compound; symmetry; case; theory; remark; result; experimental value
monoclinic Al₄P₃As; Pm, No. 6; +1.5% (100) biaxial strain; PBEsol; -; "hole eff. mass (directional harmonic avg.) 0.321 mₑ; strain energy 4.584 meV atom⁻¹; mean biaxial stress (tension positive) 2.347 GPa"; -
rock-salt sodium hydride; -; +1.2% uniaxial deformation along [001]; PBEsol; doubtful; hole eff. mass (directional harmonic avg.) 1.387 mₑ; -
cubic Sc₂O₃ (scandium oxide); Ia-3, No. 206; in the In₂O₃ lattice; r2SCAN; -; hole eff. mass (directional harmonic avg.) 1.523 mₑ; -
rhombohedral GeZrO₄; R-3m, No. 166; -; r2SCAN; -; hole eff. mass (directional harmonic avg.) 0.951 mₑ; -
In5AlP5As; P3m1; +0.8% uniaxial strain along [1-100]; PBEsol; -; "hole eff. mass (directional harmonic avg.) 0.134 mₑ; strain energy 0.441 meV atom⁻¹; σ_uniaxial (tensile > 0) 0.712 GPa"; -
monoclinic I₂O₅ (iodine pentoxide); P2₁/c, No. 14; -3% (010) biaxial strain; r2SCAN; -; "hole eff. mass (directional harmonic avg.) 1.620 mₑ; strain energy 5.204 meV atom⁻¹; mean biaxial stress (tension positive) -1.845 GPa"; -
monoclinic Sc₃InN₄; P2₁/m, No. 11; +1.5% [100] uniaxial strain, lateral dimensions fixed; PBE; -; "hole eff. mass (directional harmonic avg.) 0.651 mₑ; strain energy 2.887 meV atom⁻¹; σ_uniaxial (tensile > 0) 5.243 GPa"; -
orthorhombic Mg₃HgSTe₃; Pmm2, No. 25; +1% uniaxial deformation along [100]; vdW-DF2; -; hole eff. mass (directional harmonic avg.) 0.348 mₑ; -
tetragonal PbTi₂SnO₆; P4/mmm, No. 123; under 3 GPa pressure; TPSS; -; hole eff. mass (directional harmonic avg.) 0.385 mₑ; -
trigonal TiSiC₂; P3m1, No. 156; +2% (0001) biaxial strain; PBEsol; doubtful; hole eff. mass (directional harmonic avg.) 1.423 mₑ; -
tetragonal CaGa₂Se₄ (calcium selenogallate); I-4, No. 82; -; PBE+D3; -; hole eff. mass (directional harmonic avg.) 0.991 mₑ; -
cubic RuS₂ (ruthenium disulfide); Pa-3, No. 205; in the FeS₂ lattice; PBEsol; doubtful; hole eff. mass (directional harmonic avg.) 0.799 mₑ; -
alpha-ferric oxide; R-3c, No. 167; +4.5% (0001) biaxial strain; PBE; doubtful: the run may have ended in a false, metastable or unconverged electronic or spin state; "hole eff. mass (directional harmonic avg.) 1.262 mₑ; largest local spin magnetic moment μ_spin 3.697 μ_B"; unstrained Fe2O3 (R-3c): ordered moment = 4.6 μB (for Fe)
monoclinic LiAgCSe₃; Cc, No. 9; -; revPBE; doubtful; hole eff. mass (directional harmonic avg.) 1.028 mₑ; -
tetragonal K₂CaH₂Cl₂; P4/mmm, No. 123; -; r2SCAN+D3(BJ); -; hole eff. mass (directional harmonic avg.) 1.747 mₑ; -
tetragonal NaScTe₂; I4/mcm, No. 140; -; PBE; -; hole eff. mass (directional harmonic avg.) 0.533 mₑ; -